Crystal & Symmetry & Case & Theory & Atomic volume [A^3/atom] & experiment \\
\hline
PtCd$_5$ & Cmmm, No. 65 & - & r²SCAN & 19.3 & - \\
Zn3STeSe & Cc, #9 & - & Stillinger-Weber (force field) & 23.7 & - \\
Ta$_2$WRu$_2$ & I4mm, No. 107 & - & r²SCAN+SOC & 15.9 & - \\
Nb$_2$VRh & P4/mmm, No. 123 & +4.5% biaxial strain parallel to (001) & PET-OMAD-S (machine-learned potential) & 16.1 & - \\
ordered Ga$_{0.75}$Al$_{0.25}$P & P$\bar{4}$m2, No. 115 & +1.5% biaxial strain parallel to (001) & GGA-PBEsol & 20.5 & - \\
CaC$_2$N$_2$Se$_2$ & C2/c, No. 15 & +1.2% strain applied along the [010] axis & GGA-PBEsol & 18.2 & - \\
ordered Sn$_{0.5}$Ge$_{0.25}$Si$_{0.25}$O$_2$ & Cmmm, No. 65 & - & LDA & 10.1 & - \\
MnNi$_3$ & R$\bar{3}$m, No. 166 & - & PET-OMat-S (machine-learned potential) & 11.2 & MnNi3 (Pm-3m): volume = 11.60 Å³/atom (diffraction) \\
MoRu3Si4 & R3 & - & BEEF-vdW & 13.5 & - \\
antiperovskite Ca$_3$SnO & Pm$\bar{3}$m, No. 221 & - & GGA-PBEsol & 21.8 & volume = 22.59 Å³/atom (diffraction) \\
ordered Sc$_{0.25}$In$_{0.25}$Al$_{0.5}$N & R$\bar{3}$m, No. 166 & at a pressure of 5 GPa & r²SCAN & 9.9 & - \\
ordered Ag$_2$ZnIn$_{0.5}$Ga$_{0.5}$ & Cmmm, No. 65 & - & HSE & 17.4 & - \\
CaMnSe2O8 & C2/m & - & r²SCAN+rVV10 & 13.7 & - \\
ordered Sr$_{0.5}$Ca$_{0.5}$GeSe$_2$ & P2/m, No. 10 & +1.2% biaxial strain parallel to (001) & r²SCAN+rVV10 & 25.7 & - \\
Ru2Ni & P-3m1 & +1.6% biaxial strain in the (0001) plane & MS2 & 12.9 & - \\
MoSiGe & P3$_2$12, No. 153 & - & LAK & 14.5 & - \\